First-principles data

## C4Cs2K2PdPt (No. 92)
r2SCAN results
cell volume per atom: 26 Å3/atom

## C3TiV2 (No. 164)
PBEsol results
incompressibility: 308 GPa

## NdO4V (No. 14)
r2SCAN results
enthalpy of formation: -3.2 eV/atom

## AgNaO8Sc2Zn4 (No. 166)
r2SCAN results
magnetic moment: 0.0 Bohr magnetons per atom

## Al5LiS8 (No. 51)
time-dependent r²SCAN results
main EELS peak energy (TDDFT): 19.7 eV

## mcconnellite (CrCuO2)
r²SCAN+U results
enthalpy of formation: -1.8 eV/atom
lab value: formation enthalpy = -670.8 kJ/mol, or -1.738 eV/atom (delafossite 3R, powder, 298 K, third-law analysis of literature emf data with measured heat capacity)

## HfO3Sn (No. 148)
TASK results
computed bandgap: 3.8 eV

## GeO6Pt2 (No. 58)
QSGW results
computed bandgap: 3.0 eV

## NRe2W (No. 187), (0001)-oriented surface
PBEsol results
work function φ: 5.8 eV

## Al3Co2Mn5V2 (No. 71)
r2SCAN results
magnetic moment: 0.1 Bohr magnetons per atom

## Os2Si (No. 62)
r2SCAN results
enthalpy of formation: -0.1 eV/atom

## As2Ba2GeP2 (No. 24), temperature: 600, carriers: electrons, doping: 19
r2SCAN results
longitudinal modulus M passed to AMSET: 78 GPa

## CeTaO4 (P21/c)
r2SCAN results
remark: the magnetic order is undecided
largest atomic magnetic moment: 0.93 μ_B
saturation magnetisation μ_0M_s: 0.15 T
energy gain of the FM state over the most stable alternative spin configuration: 0.0 meV per magnetic atom

## C3Cl2Hf2Sc2 (No. 164)
r2SCAN results
enthalpy of formation: -1.5 eV/atom

## S4Y3 (No. 221)
r2SCAN results
enthalpy of formation: -2.3 eV/atom

## In2KSe3TeTl (No. 5), temperature: 600, bands: hse06, carriers: electrons, doping: 19
derived from AMSET without the carriers' screening of phonons (r²SCAN's bands fitted to HSE06's, with spin-orbit coupling), and from the phonons' Boltzmann equation (r²SCAN+rVV10) results
ZT_max (n-type, T = 600 K, κ_ph scaled from 300 K): 0.96

## CaGaN3Ti (No. 9)
r2SCAN results
enthalpy of formation: -1.3 eV/atom

## Mg3S4Zn (No. 156)
HSE06 results
enthalpy of formation: -1.4 eV/atom

## Ag3AuCu8O6 (No. 12)
strained cells' levels (r²SCAN, without spin-orbit coupling) results
electron DP constant: 4.6 eV

## GeScTe (No. 129)
r2SCAN results
shear elastic modulus: 42 GPa
Young's modulus (Y): 103 GPa

## Ni2V2TeSeBr4 (P3m1)
r2SCAN results
density: 5.02 g/cm3
formation energy ΔE_cp relative to the most competing phases: 28 meV/atom
crystal binding energy relative to isolated atoms: 3.73 eV/atom
electronic density of states at the Fermi level N(E_F): 0.30 per eV per atom

## AgS2Sc (No. 227)
r²SCAN+rVV10 results
enthalpy of formation: -1.4 eV/atom

## Cd3HgSe8 (No. 148), (0001)-oriented surface
r²SCAN+rVV10 results
remark: may be polar
γ_surf: 0.5 J m⁻²

## CuHgZnGaTe4 (I-4)
HSE06 results
enthalpy of formation: -0.4 eV/atom

## O4SeTe (No. 84)
r²SCAN+D4 results
enthalpy of formation: -0.9 eV/atom

## B4HoTa (No. 191)
r2SCAN results
remark: 4f moments left out
magnetic moment: 0.0 Bohr magnetons per atom

## VCoSi (Pnma)
r2SCAN results
density: 6.41 g/cm3
crystal binding energy relative to isolated atoms: 5.24 eV/atom

## LaRuOsB2 (F222)
r2SCAN results
enthalpy of formation: -0.6 eV/atom

## Cu2O (Pn-3m)
r²SCAN+U results
enthalpy of formation: -0.6 eV/atom
lab value: formation enthalpy = -40 kcal/mol

## BiIO7S (No. 14)
r2SCAN results
incompressibility: 50 GPa

## Mn2Ta (No. 227)
r2SCAN results
incompressibility: 137 GPa

## Ag2HgS4Si (No. 82)
r²SCAN+rVV10 results
density: 5.38 g/cm3
formation energy ΔE_cp relative to the most competing phases: -2 meV/atom
crystal binding energy relative to isolated atoms: 3.44 eV/atom